crystal & space group & system & theory & result & lab value \\
\hline
Sr2HfTiO6 & I4/m & - & DFT (PBEsol) & cell parameter a 5.610 Å; unit-cell parameter c 8.067 Å; theoretical density 6.508 g/cc; ⟨d_NN⟩ 2.099 Å; minimum first-shell distance around O 1.961 Å; longest O–neighbour distance in the first coordination sphere 2.068 Å & - \\
CHf₅N₄ & R3̄m, no. 166 & (0001) biaxial strain, ε = -1.5% & DFT-LDA & cell parameter a 3.131 Å; unit-cell parameter c 39.28 Å; theoretical density 14.35 g/cc; ⟨d_NN⟩ 2.224 Å; minimum first-shell distance around C 2.229 Å; longest C–neighbour distance in the first coordination sphere 2.229 Å & - \\
ZnO (zinc oxide) & F4̄3m, no. 216 & - & DFT (PBEsol) & cell parameter a 4.559 Å; theoretical density 5.706 g/cc; ⟨d_NN⟩ 1.974 Å & a = 4.47 Å (zinc-blende); ZnO (phase not stated): density = 5.68 g/cm³ (single crystal, hexagonal, class 6mm) \\
LaLuTaNbO8 & P2 & -2% biaxial strain in the (010) plane & r2SCAN meta-GGA & cell parameter a 5.075 Å; unit cell dimension b 5.702 Å; unit-cell parameter c 5.264 Å; theoretical density 7.847 g/cc; ⟨d_NN⟩ 1.971 Å; minimum first-shell distance around Nb 1.858 Å & - \\
AlAsGaSb & I2₁2₁2₁, no. 24 & - & r2SCAN meta-GGA & cell parameter a 5.920 Å; unit cell dimension b 5.924 Å; unit-cell parameter c 11.79 Å; theoretical density 4.713 g/cc; ⟨d_NN⟩ 2.517 Å & - \\
ScZn2Se3F & P-6m2 & at 4 GPa & r2SCAN meta-GGA & cell parameter a 3.720 Å; unit-cell parameter c 9.877 Å; theoretical density 6.055 g/cc; ⟨d_NN⟩ 2.475 Å; minimum first-shell distance around Se 2.599 Å; longest Se–neighbour distance in the first coordination sphere 2.905 Å & - \\
AuIn₃Ni₂ & Cccm, no. 66 & at a pressure of 7.5 GPa & DFT (PBEsol) & cell parameter a 5.191 Å; unit cell dimension b 9.267 Å; unit-cell parameter c 8.745 Å; theoretical density 10.40 g/cc; ⟨d_NN⟩ 2.604 Å; minimum first-shell distance around Au 2.595 Å & - \\
MgCu2-type Zn₂Zr & - & - & DFT (PBEsol) & cell parameter a 7.286 Å; theoretical density 7.624 g/cc; ⟨d_NN⟩ 2.724 Å; minimum first-shell distance around Zr 3.021 Å; longest Zr–neighbour distance in the first coordination sphere 3.155 Å & a = 7.393 Å, density = 7.16 g/cm³ (cubic) \\
Sn2Ge2SSe3 & Pm & at 4 GPa & rev-vdW-DF2 & cell parameter a 4.256 Å; unit cell dimension b 3.920 Å; unit-cell parameter c 10.82 Å; theoretical density 5.995 g/cc; ⟨d_NN⟩ 2.620 Å; minimum first-shell distance around Se 2.569 Å & - \\
Al₅As₈Ga₃ & P3m1, no. 156 & - & r2SCAN meta-GGA & cell parameter a 4.001 Å; unit-cell parameter c 26.34 Å; theoretical density 4.289 g/cc; ⟨d_NN⟩ 2.454 Å; minimum first-shell distance around As 2.451 Å; longest As–neighbour distance in the first coordination sphere 2.466 Å & - \\
Li2TaNbO6 & C2 & - & r2SCAN meta-GGA & cell parameter a 5.050 Å; unit cell dimension b 9.625 Å; unit-cell parameter c 5.037 Å; theoretical density 5.331 g/cc; ⟨d_NN⟩ 1.981 Å; lattice parameter β (conventional cell) 102.4 degrees & - \\
CCo₃Fe₃Ga₂ & P4mm, no. 99 & at a pressure of 4.5 GPa & DFT (PBE) & cell parameter a 3.721 Å; unit-cell parameter c 7.093 Å; theoretical density 8.382 g/cc; ⟨d_NN⟩ 2.161 Å; minimum first-shell distance around Ga 2.552 Å; longest Ga–neighbour distance in the first coordination sphere 2.636 Å & - \\